Computed values

formula  symmetry  theory  remark  result  measured
monoclinic TiIrO4  P2_1/c  MACE-MPA-0 (machine-learned potential)  -  G_VRH 98.50 GPa; aggregate Young's modulus Y (VRH) 260.9 GPa  -
rhombohedral Zr3Te2S  R32  GGA-PBE  doubtful: differences from other cells or methods may come from unequal k-meshes, smearings or other settings  G_VRH 59.54 GPa; aggregate Young's modulus Y (VRH) 150.0 GPa  -
BaTeO4  I41/a  GGA-PBEsol  -  G_VRH 24.44 GPa; aggregate Young's modulus Y (VRH) 64.84 GPa; elastic constant C11 100.6 GPa; elastic constant C12 62.63 GPa; elastic constant C13 41.24 GPa; elastic constant C33 80.37 GPa  -
monoclinic NaLi2Rh3O6  C2/m  SevenNet-l3i5 (machine-learned potential)  -  G_VRH 41.53 GPa; aggregate Young's modulus Y (VRH) 112.6 GPa; maximum zone-centre phonon frequency ω_max of the modelled cell 521.5 cm-1; ΔE_mix vs. R-3m NaRhO2 and R-3m LiRhO2 16.01 meV/atom; VRH Poisson's ratio 0.356; longitudinal sound velocity v_l (polycrystalline) 5.626 km/s  -
rhombohedral Mn2Pt2SnSb  R3m  SevenNet-l3i5 (machine-learned potential)  -  G_VRH 24.29 GPa; aggregate Young's modulus Y (VRH) 68.00 GPa; elastic constant C11 147.3 GPa; elastic constant C12 94.71 GPa; elastic constant C13 94.85 GPa; elastic constant C33 152.7 GPa  -
Al2NP  R3m  GGA-PBEsol  -  G_VRH 37.01 GPa; aggregate Young's modulus Y (VRH) 98.70 GPa; elastic constant C11 126.4 GPa; elastic constant C12 54.31 GPa; elastic constant C13 83.22 GPa; elastic constant C33 271.9 GPa  -
cubic Sn3GeTe4  Pm-3m  PET-MAD-S 1.6 (machine-learned potential)  -  G_VRH 21.70 GPa; aggregate Young's modulus Y (VRH) 54.89 GPa  -
Sn3SSe5  Cm  MACE-MPA-0+D3(BJ) (machine-learned potential)  -  G_VRH 17.38 GPa; aggregate Young's modulus Y (VRH) 43.20 GPa; VRH Poisson's ratio 0.243  -
rock-salt CdS  Fm-3m  MACE-MPA-0 (machine-learned potential)  -  G_VRH 30.65 GPa; aggregate Young's modulus Y (VRH) 80.40 GPa; elastic constant C11 113.3 GPa; elastic constant C12 50.07 GPa; elastic constant C44 30.01 GPa; VRH Poisson's ratio 0.312  CdS (P63mc): Young's modulus 45 GPa, Poisson's ratio 0.364 (isotropic average of measured elastic constants); CdS (hexagonal, P63mc): shear modulus 15 GPa (polycrystal, 293 K)
cubic BaSnO3  Pm-3m  PBE+D3(BJ)  -  G_VRH 92.05 GPa; elastic constant C44 95.39 GPa; aggregate shear-wave velocity V_S 3.666 km/s; Debye characteristic temperature from elastic data 491.2 K  shear modulus 99.9 GPa (cubic, ceramic), transverse speed of sound 3814 m/s, or 3.814 km/s (cubic, ceramic, about 95% dense, ultrasonic pulse-echo), Debye temperature 497 K (cubic, single crystal, calorimetric, undoped, flux-grown, specific heat)
trigonal SnSi5C6  P3m1  GGA-PBEsol  -  G_VRH 156.5 GPa; aggregate Young's modulus Y (VRH) 373.0 GPa; elastic constant C11 430.2 GPa; elastic constant C12 104.8 GPa  -
orthorhombic AlGa2N3  Cmc2_1  r2SCAN+D3(BJ)  -  G_VRH 120.3 GPa; aggregate Young's modulus Y (VRH) 302.0 GPa; ΔE_mix vs. P63mc AlN and P63mc GaN 1.487 meV/atom; VRH Poisson's ratio 0.255; empirical Vickers hardness estimate 18.16 GPa; longitudinal sound velocity v_l (polycrystalline) 8.335 km/s  -
trigonal WMoSe3S  P3m1  GFN1-xTB (tight binding)  -  G_VRH 31.74 GPa; aggregate Young's modulus Y (VRH) 79.28 GPa; ΔE_mix vs. P-6m2 WMoSe4 and P-6m2 WMoS4 20.59 meV/atom; VRH Poisson's ratio 0.249  -
tetragonal Sr2SnBiP2  P4mm  GGA-PBE  -  G_VRH 21.83 GPa; aggregate Young's modulus Y (VRH) 55.71 GPa; elastic constant C11 70.24 GPa; elastic constant C12 41.82 GPa; elastic constant C13 14.04 GPa; elastic constant C33 92.55 GPa  -
tetragonal Ca2TiRuO6  P4/mmm  SevenNet-l3i5 (machine-learned potential)  -  G_VRH 73.54 GPa; aggregate Young's modulus Y (VRH) 193.8 GPa; elastic constant C11 277.8 GPa; elastic constant C12 149.0 GPa; elastic constant C13 120.7 GPa; elastic constant C33 264.5 GPa  -
monoclinic Na2ZnSnO4  C2/m  GGA-PBEsol  -  G_VRH 59.56 GPa; aggregate Young's modulus Y (VRH) 151.1 GPa; VRH Poisson's ratio 0.269; longitudinal sound velocity v_l (polycrystalline) 5.939 km/s; aggregate shear-wave velocity V_S 3.340 km/s  -
ScYAlN3  Cc  GGA-PBE  -  G_VRH 52.66 GPa; aggregate Young's modulus Y (VRH) 140.4 GPa; maximum zone-centre phonon frequency ω_max of the modelled cell 685.5 cm-1  -
monoclinic In3GaN4  Pm  GFN1-xTB (tight binding)  -  G_VRH 33.22 GPa; aggregate Young's modulus Y (VRH) 87.76 GPa; VRH Poisson's ratio 0.321; empirical Vickers hardness estimate 5.016 GPa; longitudinal sound velocity v_l (polycrystalline) 4.559 km/s; aggregate shear-wave velocity V_S 2.342 km/s  -
monoclinic CSi2  Cm  GGA-PBEsol  -  G_VRH 89.45 GPa; aggregate Young's modulus Y (VRH) 221.9 GPa; VRH Poisson's ratio 0.240; longitudinal sound velocity v_l (polycrystalline) 9.612 km/s; aggregate shear-wave velocity V_S 5.619 km/s; Debye characteristic temperature from elastic data 782.6 K  -
Li4Zn4As3P  P-43m  PET-OMAD-S (machine-learned potential)  -  G_VRH 44.05 GPa; aggregate Young's modulus Y (VRH) 106.5 GPa; maximum zone-centre phonon frequency ω_max of the modelled cell 380.4 cm-1; ΔE_mix vs. F-43m LiZnAs and F-43m LiZnP 3.407 meV/atom; VRH Poisson's ratio 0.209; longitudinal sound velocity v_l (polycrystalline) 5.117 km/s  -
cubic InB3N4  P-43m  PET-OMAD-S (machine-learned potential)  -  G_VRH 155.9 GPa; aggregate Young's modulus Y (VRH) 392.2 GPa; maximum zone-centre phonon frequency ω_max of the modelled cell 991.7 cm-1; ΔE_mix vs. F-43m BN and F-43m InN 700.6 meV/atom  -
monoclinic Pd5Pt3GeSi7  Pm  PET-MAD-S 1.6 (machine-learned potential)  -  G_VRH 70.31 GPa; aggregate Young's modulus Y (VRH) 183.3 GPa; maximum zone-centre phonon frequency ω_max of the modelled cell 383.5 cm-1; ΔE_mix vs. Pm Pt8GeSi7 and Pm Pd8GeSi7 -14.78 meV/atom  -
Ge5SiN8  I-4  revPBE+D3(BJ)  -  G_VRH 107.3 GPa; aggregate Young's modulus Y (VRH) 270.0 GPa; elastic constant C11 259.9 GPa; elastic constant C12 148.0 GPa  -
orthorhombic Ti4W2NbMoSi8  Amm2  PET-OMAD-S (machine-learned potential)  -  G_VRH 70.60 GPa; aggregate Young's modulus Y (VRH) 186.2 GPa; maximum zone-centre phonon frequency ω_max of the modelled cell 432.4 cm-1; ΔE_mix vs. Pmm2 Ti2WMoSi4 and Pmm2 Ti2WNbSi4 0.832 meV/atom; VRH Poisson's ratio 0.319; longitudinal sound velocity v_l (polycrystalline) 6.183 km/s  -